DFT results

* V2TeO7 (P212121): r2SCAN formation energy -2.04 eV per atom
* Ca3V12O29(BO3) (#1): HSE06 formation energy -2.59 eV per atom
* CdGa2SiAs4 (#121): r2SCAN+rVV10 formation energy -0.30 eV per atom
* TiTaPt2 (P4/mmm), no spin: r2SCAN formation energy -0.80 eV per atom
* NaFeTiO4 (#26): r2SCAN+U formation energy -2.47 eV per atom
* CsGaF3 (Fm-3m): r2SCAN+rVV10 formation energy -2.81 eV per atom
* MgGeS2 (#166): r2SCAN formation energy -0.85 eV per atom
* CsCu3Co4Ge2O12 (#38): r2SCAN+U formation energy -1.40 eV per atom
* MnO(SeO4) (#15): r2SCAN+U+rVV10 formation energy -1.05 eV per atom
* Sc2InS (R-3m): r2SCAN formation energy -1.32 eV per atom
* Al4Si2C5 (#14): r2SCAN formation energy -0.22 eV per atom
* Mg8Hf3BiN2 (P-3m1): PBEsol formation energy -0.52 eV per atom
* tetragonal dysprosium oxychloride: r2SCAN formation energy -3.47 eV per atom [experimental value: formation enthalpy = -986.2 kJ/mol (powder, average of published experimental values)]
* Cd5ZnO6 (#12): r2SCAN formation energy -1.28 eV per atom
* ScPd4P2 (#136): r2SCAN formation energy -0.78 eV per atom
* titanium dioxide (TiO2) (#12): r2SCAN formation energy -3.25 eV per atom [experimental value: TiO2 (phase not stated): formation enthalpy = -944.7 kJ/mol (298 K)]
* Fe14GaSi (#123): r2SCAN formation energy -0.04 eV per atom
* Na2(BH4)Cl (#88): r2SCAN+rVV10 formation energy -0.83 eV per atom
* Ni3Ti-type HfPd3: r2SCAN formation energy -0.88 eV per atom [experimental value: formation enthalpy = -0.917 eV per atom]
* Ta3MoS8 (#194): r2SCAN+rVV10 formation energy -1.15 eV per atom
* TiNiSb (F-43m): r2SCAN formation energy -0.55 eV per atom
* KFe5Si2O12 (#5): r2SCAN+U formation energy -2.12 eV per atom
* KCu7Mn4Ge4Se16 (P1): HSE06 formation energy -0.56 eV per atom
* NaPd2GaSe4 (#59): HSE06 formation energy -0.69 eV per atom
* Ba2Ir (P-3m1): r2SCAN+rVV10 formation energy -0.08 eV per atom
* Li5TlO4 (#137): r2SCAN formation energy -1.72 eV per atom
* Cs2KSiF7 (#127): r2SCAN+rVV10 formation energy -3.34 eV per atom
* Mg6B14O26(SO4) (#146): r2SCAN formation energy -2.59 eV per atom
* ZnBeO2 (#26): r2SCAN formation energy -2.24 eV per atom
* Cu2PoO4 (I41/a): r2SCAN formation energy -0.90 eV per atom
* divanadium carbide (V2C) (#164): r2SCAN formation energy -0.56 eV per atom [experimental value: V2C (phase not stated): formation enthalpy = -146 kJ/mol (298 K)]
* Mg2Sn5Te8 (#166): r2SCAN formation energy -0.40 eV per atom